## PdKAs$_{3}$ in Cmcm, no. 63
HSEsol results
V/N: 32.6 Å³/atom

## ScSrCl$_{5}$ in I4/mmm, no. 139
DFT-r2SCAN results
V/N: 33.3 Å³/atom

## Mg2Cd3Pb4 in I4/mmm
DFT-r2SCAN results
V/N: 25.7 Å³/atom

## perovskite ScSmO$_{3}$
DFT-PBE results
V/N: 12.9 Å³/atom
measured: volume = 12.70 Å³/atom (diffraction)

## Eu2SiO4 in C2/m
r2SCAN+rVV10 results
V/N: 13.7 Å³/atom
measured: Eu2SiO4 (Pnma): volume = 14.10 Å³/atom (diffraction)

## Pd$_{2}$FeMn in P4/mmm, no. 123
DFT-r2SCAN results
V/N: 14.3 Å³/atom

## VO$_{2}$ in P6$_{3}$/mmc, no. 194
r2SCAN+U results
V/N: 28.3 Å³/atom
measured: VO2 (P21/c): volume = 9.79 Å³/atom (diffraction)

## AgBaP$_{7}$ in P2$_{1}$, no. 4
DFT-r2SCAN results
V/N: 25.7 Å³/atom

## CuRbF$_{4}$ in P4/mbm, no. 127
DFT-PBE results
V/N: 15.6 Å³/atom

## K2Ti2O3S2 in C2/m
r2SCAN+rVV10 results
V/N: 18.9 Å³/atom

## FeCaSi$_{2}$O$_{6}$ hedenbergite
r2SCAN+U results
V/N: 11.3 Å³/atom
measured: volume = 11.25 Å³/atom (diffraction)

## CaGeB$_{2}$O$_{6}$ in C2/c, no. 15
DFT-r2SCAN results
V/N: 8.7 Å³/atom